{"compound": "gamma-indium monoselenide", "system": "-2.4% axial strain in the [112̄0] direction", "method": "rev-vdW-DF2", "mean atomic volume [Å3/atom]": 29.6}
{"compound": "2H-silver", "method": "HSE06", "mean atomic volume [Å3/atom]": 17.8, "lab value": "volume 17.81 Å³/atom (diffraction)"}
{"compound": "tungsten disilicide", "space_group": "Fddd, #70", "method": "r²SCAN", "mean atomic volume [Å3/atom]": 13.4, "lab value": "WSi2 (I4/mmm): volume 13.48 Å³/atom (diffraction)"}
{"compound": "CuRh₂W", "space_group": "Pmmm, #47", "method": "PET-MAD-S 1.6 (machine-learned potential)", "mean atomic volume [Å3/atom]": 13.9}
{"compound": "AgSiAs", "space_group": "R3m, #160", "method": "r2SCAN+D4", "mean atomic volume [Å3/atom]": 22.7}
{"compound": "Nb₂HfO₄", "space_group": "I4₁/amd, #141", "method": "r²SCAN", "mean atomic volume [Å3/atom]": 11.1}
{"compound": "MgBe₄Se₄Te", "space_group": "Imm2, #44", "method": "HSE06", "mean atomic volume [Å3/atom]": 19.8}
{"compound": "gamma′-tetranickel nitride", "system": "+2.4% isotropic strain within the (001) plane", "method": "MS-B86bl", "mean atomic volume [Å3/atom]": 10.5}
{"compound": "A15 AuNb₃", "method": "r2SCAN+SOC", "mean atomic volume [Å3/atom]": 17.7, "lab value": "volume 17.73 Å³/atom (diffraction)"}
{"compound": "NiAlP", "space_group": "P4/nmm, #129", "method": "PET-OMat-S (machine-learned potential)", "mean atomic volume [Å3/atom]": 13.2}
{"compound": "CuAg", "space_group": "P6₃/mmc, #194", "method": "BEEF-vdW", "mean atomic volume [Å3/atom]": 18.0}
{"compound": "BiMg₃ClI₂", "space_group": "Pm, #6", "method": "B1WC", "mean atomic volume [Å3/atom]": 36.2}
{"compound": "Al₄NPAs₂", "space_group": "P4̄m2, #115", "method": "r²SCAN", "mean atomic volume [Å3/atom]": 18.4}
{"compound": "Bi₂YLa", "space_group": "C2/m, #12", "method": "MACE-MPA-0 (machine-learned potential)", "mean atomic volume [Å3/atom]": 34.4}
{"compound": "GaCuPd₄P", "space_group": "P4/mmm, #123", "method": "HSE06", "mean atomic volume [Å3/atom]": 14.4}
{"compound": "Au₂Mg₂Ca", "space_group": "I4/mmm, #139", "method": "rMS-RPBEl", "mean atomic volume [Å3/atom]": 22.9}
{"compound": "MoNi2Ga", "space_group": "P4/mmm", "method": "HSE06", "mean atomic volume [Å3/atom]": 12.3}
{"compound": "mercury peroxide", "space_group": "Pa3̄, #205", "method": "HSE06", "mean atomic volume [Å3/atom]": 13.6, "lab value": "HgO2 (Pbca): volume 14.62 Å³/atom (diffraction)"}
{"compound": "CaWO4", "space_group": "I41/a", "method": "N12", "mean atomic volume [Å3/atom]": 12.8, "lab value": "volume 13.02 Å³/atom (298 K, diffraction)"}
{"compound": "YAsV₂O₈", "space_group": "I4̄m2, #119", "method": "vdW-DF3-opt2", "mean atomic volume [Å3/atom]": 12.8}
{"compound": "Lu₂AsO₂", "space_group": "I4/mmm, #139", "method": "r²SCAN", "mean atomic volume [Å3/atom]": 17.1}
{"compound": "ordered K₀.₂₅Rb₀.₇₅SrBi", "space_group": "I4mm, #107", "system": "+3.6% isotropic strain within the (001) plane", "method": "PBEsol", "mean atomic volume [Å3/atom]": 47.6}
{"compound": "barium cuprate", "space_group": "Cmmm, #65", "method": "HSE06", "mean atomic volume [Å3/atom]": 15.1}
{"compound": "Cu₂NiSc₃", "space_group": "P4/mmm, #123", "method": "PET-OMat-S (machine-learned potential)", "mean atomic volume [Å3/atom]": 16.7}